Calculated properties

With GGA-PBEsol, we obtain for ScC2 in C2/c a mean distance between the scandium site and the 10 closest atoms of 2.457 Å. Calculations on TaFeLaBaO6 in I-4 (uniaxial [100] strain of -2.4%) with PBEsol+DMFT yield a max. long-lived d moment (PM state) of 3.807 μB and a max. instantaneous d moment of 3.837 μB. Calculations on Sr6CTeCl6 in P4/mmm with WC yield a formation enthalpy of -1.89 eV per atom. Calculations on NiPt2Ti3Si3 in P3m1 with GGA-PBEsol yield a formation enthalpy of -0.91 eV per atom. Calculations on BiAlB2O6 in C2 (+3.38% shear strain between [100] and [010]) with GGA-PBEsol yield an electron band mass of 0.86 m0. Calculations on ScCs2I5 in P4/mmm with r²SCAN (remark: doubtful) yield a hole eff. mass (directional harmonic avg.) of 0.922 m0. Calculations on Hf4MgC2As in P-6m2 with r²SCAN yield a mass per unit volume of 10.21 g/cm³, a nearest-neighbor distance averaged over all atoms of 2.465 Å, a length of lattice vector a of 3.344 Å, a cell length c of 14.06 Å and a mean distance between the magnesium site and the 12 closest atoms of 3.313 Å. Calculations on SrO2 in Pnma (+1.6% (001) biaxial strain, out-of-plane dimension fixed) with HSE06 yield a theoretical direct gap E_g,dir of 4.704 eV and an optical transition energy (median) of 11.51 eV. Calculations on Bi2In6Ti15As in Fmmm with GGA-PBEsol yield a formation enthalpy of -0.26 eV per atom. With SevenNet-l3i5 (machine-learned potential), we obtain for PtPdCo6Zr8 in P2/m (remark: doubtful: it relaxed to a cell whose proportions differ from the given one's by over 8%) an average volume per atom of 17.0 A^3/atom. Calculations on Zn3Cd2S3Se2 in R3m with GGA-PBEsol yield a hole eff. mass (directional harmonic avg.) of 0.294 m0. Calculations on SnAg2Ca3 in P4/mmm with HISS (remark: without LO-TO splitting) yield a top zone-centre optical mode of 176 cm^-1. Calculations on CoPt2Fe3Mn2 in Pmm2 with HISS (remark: doubtful: the cell isn't fully relaxed) yield a DOS within ~0.2 eV of E_F of 0.188 states/eV per atom, a spin polarization near E_F of 29.77 % and a maximum spin magnetic moment on a single atom of 4.303 μB. Calculations on Ni2PdPtMn2 in P4/mmm with PET-OMat-S (machine-learned potential) yield a bulk modulus B_0 of 168 GPa. With PET-OMat-S (machine-learned potential), we obtain for PdPt2Ta in Pmmn a formation enthalpy of -0.70 eV per atom. Calculations on LaBaS2F in P4/nmm with revPBE0 yield a theoretical direct gap E_g,dir of 2.103 eV. With SCAN, we obtain for RuAl2 in I4/mmm a reflectivity R(λ = 589 nm) of 43.75 %, a RI at 589 nm of 4.699, an extinction coefficient at 589 nm of 0.968, a RI at 193 nm of 2.276 and an extinction coefficient at 193 nm of 2.493. Calculations on Cd4S2SeTe in P3m1 (-2% uniaxial strain along [0001]) with GGA-PBEsol yield a length of lattice vector a of 4.300 Å, a cell length c of 13.70 Å, a mass per unit volume of 5.451 g/cm³, a nearest-neighbor distance averaged over all atoms of 2.572 Å, a min. Cd–1NN distance of 2.516 Å and a longest Cd bond length in the first coordination shell of 2.792 Å. With r²SCAN, we obtain for PdMoNb6 in I4/mmm (-1.5% (110) biaxial strain, out-of-plane dimension fixed) a DOS within ~0.2 eV of E_F of 0.727 states/eV per atom, a ΔE vs. the undeformed cell of 11.64 meV per atom and an avg. in-plane stress (+ = tension) of -6.891 GPa. Calculations on SbOBr in P4/nmm (+1.5% biaxial strain in the (001) plane) with OFR2 yield an electron band mass of 0.35 m0. In experiments on unstrained AlWO4 (C2/m), the volume is 9.78 Å³/atom (diffraction). Calculations on AlWO4 in C2/m (+1.2% isotropic strain within the (001) plane) with r²SCAN yield an average volume per atom of 10.1 A^3/atom. With GGA-PBEsol, we obtain for Sc8Ru2ZnCu in I4/mmm an average volume per atom of 19.5 A^3/atom. Calculations on Pb2SnHgTe4 in Cmmm with PET-MAD-S 1.6 (machine-learned potential) (remark: without LO-TO splitting) yield a top zone-centre optical mode of 117 cm^-1. Calculations on Pd5NiSi3 in I-4m2 (-1.5% strain along [100], no Poisson relaxation) with GGA-PBEsol yield a DOS within ~0.2 eV of E_F of 0.479 states/eV per atom, a ΔE vs. the undeformed cell of 2.859 meV per atom and a uniaxial stress (tension positive) of -4.014 GPa. Calculations on Sn6ScMg in P4/mmm with PET-OMat-S (machine-learned potential) yield an average volume per atom of 25.5 A^3/atom. Calculations on AuSi2 in I4/mmm with r²SCAN yield a formation enthalpy of 0.59 eV per atom. With PET-MAD-S 1.6 (machine-learned potential), we obtain for CuCaAs in P-62m an average volume per atom of 18.9 A^3/atom. With PBEsol+D3(BJ), we obtain for Ga2Li2Se3Te in C2 a hole eff. mass (directional harmonic avg.) of 0.392 m0, a Voigt–Reuss–Hill shear modulus of 15.22 GPa, a Hill-averaged Young's modulus of 40.60 GPa, an isotropic Poisson ratio (VRH) of 0.334 and a speed of sound (longitudinal, polycrystalline) of 3.663 km s⁻¹. With GGA-PBEsol, we obtain for AlCo4U in F-43m a mass per unit volume of 10.99 g/cm³, a nearest-neighbor distance averaged over all atoms of 2.486 Å, a length of lattice vector a of 6.714 Å and a mean distance between the cobalt site and the 6 closest atoms of 2.374 Å. Calculations on Pd8Mo in I4/mmm with GFN1-xTB (tight binding) yield a lowest Γ-point phonon frequency excluding acoustic modes (imaginary reported as negative) of 36.63 cm^-1. With r²SCAN+SOC, we obtain for In9LaCa2 in I4/mmm (I4/mmm ordered phase, 56% dissimilar pairs) (remark: doubtful: it includes the strain energy of another functional's geometry) an energy relative to the ordered P4/mmm structure of 3.090 meV per atom. With r²SCAN, we obtain for MgPb5Se3Te3 in P3m1 (-4.5% (11-20) biaxial strain, out-of-plane dimension fixed) a theoretical direct gap E_g,dir of 0.705 eV.